First-principles data

Ba2YAu5S6 (C2/m) / DFT-r2SCAN / mean atomic volume 24 Å3/atom
NaCl-type ZnTe / DFT-r2SCAN / mean atomic volume 24 Å3/atom [experimental value: ZnTe (F-43m): volume 28.22 Å³/atom (diffraction)]